{"formula": "massicot (lead(II) oxide)", "case": "uniaxial strain ε = +2% along [010]", "experiment": "PbO (Pbcm): a = 5.891, b = 5.489, c = 4.775 Å (diffraction, on the paper's own axes); unstrained PbO (massicot, Pbcm): density = 9.63 g/cm³", "xc": "r2SCAN+rVV10", "length of lattice vector a [Å]": 5.911, "b-axis lattice constant [Å]": 5.612, "lattice parameter c [Å]": 4.696, "D_calc [g/cm^3]": 9.517, "mean distance to the closest neighbouring atom [Å]": 2.234, "smallest first-neighbour distance of oxygen [Å]": 2.234}
{"formula": "NiZnC₆N₆", "sg": "Fm3̄m", "xc": "HSE06 hybrid DFT", "length of lattice vector a [Å]": 10.30, "D_calc [g/cm^3]": 1.701, "mean distance to the closest neighbouring atom [Å]": 1.273}
{"formula": "lead telluride", "sg": "I4/mmm", "experiment": "PbTe (cubic, Fm-3m): density = 8.164 g/cm³ (298 K)", "xc": "r2SCAN+rVV10", "length of lattice vector a [Å]": 4.616, "lattice parameter c [Å]": 13.64, "D_calc [g/cm^3]": 7.649, "mean distance to the closest neighbouring atom [Å]": 2.981}
{"formula": "Mn₄Pt₂CuAg", "sg": "C222", "case": "(001) plane strained biaxially by +1%", "xc": "DFT (PBEsol)", "length of lattice vector a [Å]": 5.355, "b-axis lattice constant [Å]": 7.819, "lattice parameter c [Å]": 5.285, "D_calc [g/cm^3]": 11.73, "mean distance to the closest neighbouring atom [Å]": 2.611, "smallest first-neighbour distance of silver [Å]": 2.642}
{"formula": "vacancy-ordered double perovskite Rb₂SeBr₆", "case": "uniaxial strain ε = -2.4% along [111]", "xc": "HSE06 hybrid DFT", "length of lattice vector a [Å]": 10.70, "D_calc [g/cm^3]": 3.954, "mean distance to the closest neighbouring atom [Å]": 2.824, "smallest first-neighbour distance of rubidium [Å]": 3.740, "longest Rb bond length in the first coordination shell [Å]": 3.822, "average lateral strain [%]": 0.576}
{"formula": "beta-silver gallium oxide", "case": "(100) plane strained biaxially by +0.5%", "experiment": "AgGaO2 (Pna21): a = 5.562, b = 7.147, c = 5.469 Å (synchrotron powder XRD, on the paper's own axes)", "xc": "r2SCAN meta-GGA", "length of lattice vector a [Å]": 5.480, "b-axis lattice constant [Å]": 7.212, "lattice parameter c [Å]": 5.554, "D_calc [g/cm^3]": 6.342, "mean distance to the closest neighbouring atom [Å]": 1.966, "smallest first-neighbour distance of gallium [Å]": 1.845}
{"formula": "Gd2S3-type Y2O3", "sg": "Pnma", "case": "at 7.5 GPa", "experiment": "Y2O3 (cubic, Ia-3) at ambient pressure: density = 5 g/cm³", "xc": "HSE06 hybrid DFT", "length of lattice vector a [Å]": 5.879, "b-axis lattice constant [Å]": 3.270, "lattice parameter c [Å]": 12.65, "D_calc [g/cm^3]": 6.167, "mean distance to the closest neighbouring atom [Å]": 2.238, "smallest first-neighbour distance of oxygen [Å]": 2.204}
{"formula": "InSb₃S₂Te₄", "sg": "Pm", "case": "(001) plane strained biaxially by -2%", "xc": "HSE06+D3", "length of lattice vector a [Å]": 7.054, "b-axis lattice constant [Å]": 4.039, "lattice parameter c [Å]": 10.66, "D_calc [g/cm^3]": 5.907, "mean distance to the closest neighbouring atom [Å]": 2.730, "smallest first-neighbour distance of indium [Å]": 2.530}
{"formula": "Ru₂GeSi", "sg": "P2₁", "case": "(010) plane strained biaxially by -1.2%", "xc": "r2SCAN meta-GGA", "length of lattice vector a [Å]": 4.719, "b-axis lattice constant [Å]": 4.852, "lattice parameter c [Å]": 4.737, "D_calc [g/cm^3]": 9.276, "mean distance to the closest neighbouring atom [Å]": 2.406, "smallest first-neighbour distance of ruthenium [Å]": 2.394}
{"formula": "Fe₂ZnGa", "sg": "I4/mmm", "xc": "DFT (PBEsol)", "length of lattice vector a [Å]": 3.540, "lattice parameter c [Å]": 15.71, "D_calc [g/cm^3]": 8.323, "mean distance to the closest neighbouring atom [Å]": 2.504}
{"formula": "RbPbRhF₆", "sg": "F4̄3m", "xc": "HSE06 hybrid DFT", "length of lattice vector a [Å]": 8.189, "D_calc [g/cm^3]": 6.164, "mean distance to the closest neighbouring atom [Å]": 2.170, "smallest first-neighbour distance of rhodium [Å]": 1.962, "longest Rh bond length in the first coordination shell [Å]": 1.962}
{"formula": "Sc₃IrO₆", "sg": "R3̄", "case": "(0001) plane strained biaxially by -1%", "xc": "r2SCAN meta-GGA", "length of lattice vector a [Å]": 8.791, "lattice parameter c [Å]": 10.53, "D_calc [g/cm^3]": 5.979, "mean distance to the closest neighbouring atom [Å]": 2.069, "smallest first-neighbour distance of iridium [Å]": 2.056, "longest Ir bond length in the first coordination shell [Å]": 2.089}
{"formula": "Cd3In2Al", "sg": "Cmmm", "case": "-3.6% biaxial strain in the (001) plane", "xc": "r2SCAN meta-GGA", "length of lattice vector a [Å]": 5.050, "b-axis lattice constant [Å]": 16.91, "lattice parameter c [Å]": 3.164, "D_calc [g/cm^3]": 7.298, "mean distance to the closest neighbouring atom [Å]": 2.947, "smallest first-neighbour distance of indium [Å]": 3.112}
{"formula": "Co₂PtNi₃", "sg": "R3̄m", "xc": "DFT (PBEsol)", "length of lattice vector a [Å]": 5.029, "lattice parameter c [Å]": 18.52, "D_calc [g/cm^3]": 12.01, "mean distance to the closest neighbouring atom [Å]": 2.475}
{"formula": "InGaB₂N₄", "sg": "I4̄2m", "xc": "HSE06 hybrid DFT", "length of lattice vector a [Å]": 4.074, "lattice parameter c [Å]": 8.786, "D_calc [g/cm^3]": 5.971, "mean distance to the closest neighbouring atom [Å]": 1.743}
{"formula": "H₆InGaN₂F₆", "sg": "Cm", "case": "(001) plane strained biaxially by -1%", "xc": "r2SCAN meta-GGA", "length of lattice vector a [Å]": 9.633, "b-axis lattice constant [Å]": 5.636, "lattice parameter c [Å]": 5.747, "D_calc [g/cm^3]": 3.540, "mean distance to the closest neighbouring atom [Å]": 1.470, "smallest first-neighbour distance of hydrogen [Å]": 1.020}